GGA-PBE gives a (110) slab of HfSnS₄ (approximately 8 Å thick, {100} in cubic notation) a valence band maximum below the vacuum level of 6.08 eV.
MS2 predicts that the (010) surface of GeSiO4 (space group Cmmm) (6.1 Å film) has a valence band maximum below the vacuum level of 8.20 eV.
PBE+D3(BJ) predicts that a 2D sheet of rhombohedral Sc₂Te₃ (space group R3̄m) (thickness of 2 layers) has a valence band maximum below the vacuum level of 5.14 eV.
HSEsol gives the ZnTe(1 1 0) surface (8.7 Å thick layer) a valence band maximum below the vacuum level of 5.84 eV. When it is measured, the ionisation energy is 5.75 eV ((110) face).
GGA-PBE gives the tetragonal TaAs(1 0 0) surface (space group I4₁md) (3.4 Å thick layer) a valence band maximum below the vacuum level of 4.89 eV.
LDA gives a sheet of 3R-MoSe2 (space group R3m) (4 layers) (remark: doubtful) a valence band maximum below the vacuum level of 4.92 eV.
GGA-PBE gives the tetragonal SnF₂(0 0 1) surface (space group P4₁2₁2) (15.0 Å thick layer) a valence band maximum below the vacuum level of 5.80 eV.
HSE06@PBE predicts that the β-Ge₃N₄(0001) surface (4.7 Å thick layer) has a valence band maximum below the vacuum level of 6.94 eV.
HSE06@PBE gives a 2D sheet of CdI2-type SnSe₂ (thickness of 4 layers) a valence band maximum below the vacuum level of 6.29 eV.
PBE+D3(BJ) predicts that the (110) surface of CsRbSnBr6 (space group F-43m) (3.9 Å film) has a valence band maximum below the vacuum level of 6.17 eV.
HSE06@PBE predicts that a 2D sheet of 2H epsilon-GaSe (1-layer) has a valence band maximum below the vacuum level of 6.29 eV. As measured, GaSe (P-6m2) has an ionisation energy of 5.4 eV (ultraviolet photoemission in ultrahigh vacuum).
GGA-PBEsol predicts that the cubic SnGe(1 1 0) surface (space group F4̄3m) (H-terminated 8.6 Å slab) has a valence band maximum below the vacuum level of 4.47 eV.
GGA-PBE gives the hexagonal RbBa₂PCl₂(112̄0) surface (space group P6̄m2) (6.7 Å thick layer) a valence band maximum below the vacuum level of 2.43 eV.
rev-vdW-DF2 predicts that a 2D sheet of orthorhombic PbO (space group Pmn2₁) (thickness of 4 layers) has a valence band maximum below the vacuum level of 4.76 eV.
revPBE gives a 2D sheet of GeWTe₃ a valence band maximum below the vacuum level of 4.22 eV.
LDA predicts that the zinc-blende CdO(1 1 0) surface (10.7 Å thick layer) has a valence band maximum below the vacuum level of 6.13 eV.
GGA-PBE gives the (010) surface of Li2VO3 (space group Cc) (8.5 Å film) a valence band maximum below the vacuum level of 4.58 eV.
HSE predicts that the (010) surface of CdAs (space group Pbca) (7.8 Å film) has a valence band maximum below the vacuum level of 4.92 eV.
GGA-PBE gives a 2D sheet of Ga₂TeSe (biaxially strained in-plane by +0.5%) (remark: doubtful) a valence band maximum below the vacuum level of 5.67 eV.
HSE predicts that a 2D sheet of MoSTe (remark: doubtful) has a valence band maximum below the vacuum level of 4.76 eV.
HSE03 gives a 2D sheet of monoclinic HfTiS₄ (space group P2/m) (thickness of 2 layers) a valence band maximum below the vacuum level of 6.47 eV.
GGA-PBEsol predicts that the rhombohedral PbSnSTe(112̄0) surface (space group R3m) (6.5 Å thick layer) has a valence band maximum below the vacuum level of 4.41 eV.
rVV10 gives the tetragonal InGa₂As₃(1 0 0) surface (space group I4̄m2) (10.4 Å thick layer) a valence band maximum below the vacuum level of 4.89 eV.
LDA gives a 2D sheet of orthorhombic Sn₂SSe (space group Amm2) (thickness of 2 layers) (remark: doubtful) a valence band maximum below the vacuum level of 4.58 eV.
AM05 gives the (100) surface of MgO (space group P42/mnm) (5.6 Å film) a valence band maximum below the vacuum level of 5.55 eV. Experiment gives MgO (rock-salt, Fm-3m) an ionisation energy of 6.7 eV ((100) face).
HSE06@PBE predicts that the (11-20) surface of CsBiF6 (space group R-3) (8.0 Å film) has a valence band maximum below the vacuum level of 11.55 eV.
r²SCAN gives the zinc-blende AlN(1 1 0) surface (9.3 Å thick layer) a valence band maximum below the vacuum level of 5.84 eV. As measured, AlN (P63mc) has an ionisation energy of 9.5 eV (air-exposed epitaxial film, unchanged after sputter and anneal, synchrotron ARUPS).
r²SCAN predicts that the tetragonal SnSiO₄(1 0 0) surface (space group I4̄) (5.3 Å thick layer) has a valence band maximum below the vacuum level of 8.04 eV.
r²SCAN gives a (112̄0) slab of MgZn₄S₅ (film thickness ~8 Å, plane indexed on the ordered lattice, Te replacing the outermost S atoms) a valence band maximum below the vacuum level of 5.87 eV.
LDA predicts that the tetragonal CdZn₂S₂Se(1 0 0) surface (space group I4̄m2) (4.0 Å thick layer) has a valence band maximum below the vacuum level of 5.92 eV.
HSE gives the orthorhombic CaMgSi(0 1 0) surface (space group Pnma) (8.8 Å thick layer) a valence band maximum below the vacuum level of 3.45 eV.
revTPSS predicts that the trigonal SrCd₂As₂(0001) surface (space group P3̄m1) (7.3 Å thick layer) has a valence band maximum below the vacuum level of 4.07 eV.